Computed values

ordered InSe₀.₅S₀.₅ [Cm, no. 8], neutral In vacancy (V_In) (site 1 of 6), calculated in a cell of 36 atoms by PBE+D3(BJ) => average outward displacement of the defect's nearest neighbors -0.415 Å, largest atomic shift in the host crystal 1.513 Å
BiSbSTe2 [Pm], (010) surface, 14.7 Å film by DFT-LDA => γ_surf 0.45 J/m2
C1 N3 Zr6 [R3, no. 146], Cl incorporated on the N sublattice (Cl_N) (site 3 of 3), 1 in every 12 substituted by GGA-PBE => near-Fermi-level density of states (DOS, window half-width ≈ 0.4 eV) 0.510 states/eV per atom
C1 Si5 [P-6m2, no. 187], Sn incorporated on the Si sublattice (Sn_Si) (site 3 of 5), 1 in every 30 substituted by SCAN => near-Fermi-level density of states (DOS, window half-width ≈ 0.4 eV) 0.129 states/eV per atom
Rh2 Ti1 W1 [P4/mmm, no. 123], (110) surface plane, 5.9 Å thick film by r²SCAN => vacuum work function 4.39 eV
Ag1 In1 Se2 [P4/nmm, no. 129], (100) surface plane, 7.9 Å thick film by WC (remark: doubtful: it includes the strain energy of another functional's geometry) => γ_surf 0.47 J/m2
C1 Ge2 O2 [I-4m2, no. 119], 2D form, N = 3 layers by r2SCAN+D3(BJ) => E_vac − E_CBM 5.69 eV
Ge1 O6 Sn1 Zn2 [R3, no. 146], Sb incorporated on the Ge sublattice (Sb_Ge), 1 in every 4 substituted by GGA-PBE => unit-cell parameter a 5.263 Å, c-axis lattice parameter 13.96 Å, average bond length at the dopant site (6 nearest neighbors) 2.033 Å, volume change per atom 3.347 %
MnP-type PdGe by GGA-PBEsol => near-Fermi-level density of states (DOS, window half-width ≈ 0.2 eV) 0.254 states/eV per atom
Al1 N3 Sc1 Y1 [Cc, no. 9] by GGA-PBE => heat of formation -1.49 eV atom⁻¹
marcasite FeTe₂, (010) surface plane, 12.3 Å thick film by GGA-PBE (remark: doubtful: it includes the strain energy of another functional's geometry) => γ_surf 0.88 J/m2
Al2 Ca1 Si2 [P-3m1, no. 164] by MACE-MPA-0 (machine-learned potential) => volume per atom 21.0 Å3/atom; vs experimental value: volume 21.11 Å³/atom (diffraction)